Computed values

zinc-blende CdTe in F-43m, -1.6% uniaxial strain along [001]
functional: DFT (PBE)
theoretical density: 5.577 g/cm^3
avg. NN distance rNN: 2.853 Å
minimum first-shell coordination distance d_min of Te: 2.853 Å
longest center-to-vertex distance in the Te coordination polyhedron: 2.853 Å
mean transverse normal strain: 0.631 %
measured: unstrained CdTe (cubic, F-43m): density = 5.86 g/cm³

HfWN2 in P-3m1, #164
functional: AM05
mean atomic volume: 11 Å³/atom

NaPb in R-3m, #166
functional: DFT (PBEsol)
computed energy band gap: 0.0 eV

NiHg4 in Im-3m, at 6 GPa
functional: r2SCAN meta-GGA
a: 5.954 Å
theoretical density: 13.55 g/cm^3
avg. NN distance rNN: 2.578 Å
minimum first-shell coordination distance d_min of Ni: 2.578 Å
longest center-to-vertex distance in the Ni coordination polyhedron: 2.578 Å
change in cell volume: -6.959 %
measured: NiHg4 (bcc, Im-3m) at ambient pressure: a = 6.016 Å

Pt2TlS3 in P-3m1, #164, (0001) in-plane biaxial strain of +1.5%
functional: DFT (PBE)
relative change in the (0001) interplanar spacing: -2.208 %

MgLu2Al in Fm-3m, #225
functional: DFT (PBEsol)
mean atomic volume: 22 Å³/atom

SnGeO4 in Cmmm, #65, [010], [001] shear strain component = +2.25%
functional: GW (G₀W₀@PBE)
computed min. direct gap: 2.092 eV

LaAu2Si2 in I4/mmm, #139, (001) in-plane biaxial strain of -1%
functional: r2SCAN meta-GGA
mean atomic volume: 19 Å³/atom
measured: unstrained LaAu2Si2 (I4/mmm): volume = 19.15 Å³/atom (diffraction)

CsSr2AsCl2 in P-6m2, #187, [0001], [1-100] shear strain component = +1.5%
functional: r2SCAN meta-GGA
computed min. direct gap: 0.756 eV

wurtzite MgO in P63mc, +0.8% uniaxial strain along [11-20]
functional: DFT (PBEsol)
a: 3.307 Å
c: 4.975 Å
theoretical density: 2.829 g/cm^3
avg. NN distance rNN: 1.975 Å
minimum first-shell coordination distance d_min of O: 1.975 Å
longest center-to-vertex distance in the O coordination polyhedron: 1.995 Å
measured: unstrained MgO (periclase, Fm-3m): density = 3.6 g/cm³ (298 K)

Cd2Bi2O7 in C2/m, #12
functional: r2SCAN meta-GGA
mean atomic volume: 17 Å³/atom

Se5S in P1, #1, uniaxial strain ε = +1% along [001]
functional: rev-vdW-DF2
mean atomic volume: 25 Å³/atom

ZrSi3C4 in P3m1, #156
functional: DFT-LDA
computed energy band gap: 0.5 eV

Li8HfO6 in R-3, -1.2% biaxial strain in the (11-20) plane
functional: DFT (PBEsol)
c: 15.17 Å
theoretical density: 4.241 g/cm^3
avg. NN distance rNN: 1.914 Å
minimum first-shell coordination distance d_min of O: 1.856 Å
longest center-to-vertex distance in the O coordination polyhedron: 2.430 Å
relative change in the (11-20) interplanar spacing: 0.839 %

Sb2Se in Cmce, at 6 GPa
functional: DFT (PBEsol)
mean atomic volume: 24 Å³/atom

TaRuO4 in P2_1/c, #14
functional: DFT (PBE)
theoretical density: 9.181 g/cm^3
avg. NN distance rNN: 2.027 Å
a: 4.992 Å
unit cell dimension b: 4.996 Å
c: 5.020 Å
β angle of the conventional unit cell: 90.98 degrees

InGaAlP3 in P3m1, #156, constrained to the InGaAlAs3 lattice
functional: MACE-MPA-0 (machine-learned potential)
elastic stiffness c44: 29.09 GPa
ν_VRH: 0.217
aggregate compressional wave velocity VP: 5.255 km s⁻¹
S-wave velocity of the polycrystalline material: 3.159 km s⁻¹
Debye temperature from elastic constants: 353.8 K

In3AlGa2Se6, nanosheet
functional: DFT (PBEsol)
a: 6.685 Å
avg. NN distance rNN: 2.544 Å
out-of-plane distance between the outermost atoms: 5.106 Å
minimum first-shell coordination distance d_min of Se: 2.467 Å
longest center-to-vertex distance in the Se coordination polyhedron: 2.626 Å

AuAlF4 in Cmmm, #65, constrained to the AgAlF4 lattice
functional: DFT (PBEsol)
CBM effective mass: 0.67 mₑ

SnCdGe2As4 in Cm, #8
functional: PET-OMat-S (machine-learned potential)
mean atomic volume: 27 Å³/atom

Ti2Fe4PbC in R-3m
functional: DFT (PBE)
density of states within about 0.2 eV of the Fermi energy: 0.912 states/eV per atom
spin polarization ratio near the Fermi energy: -37.20 %
largest local magnetic moment (spin contribution): 0.972 μB

FeCoPt2 in F-43m
functional: DFT (PBEsol)
magnetic moment per atom: 1.4 μB/atom

Ag in Fm-3m
functional: CHGNet 0.3.0 (machine-learned potential)
mean atomic volume: 18 Å³/atom
measured: volume = 17.05 Å³/atom (293 K, diffraction)

Ba3B2As4 in P2_12_12_1, #19
functional: PBE0@PBE
computed energy band gap: 2.6 eV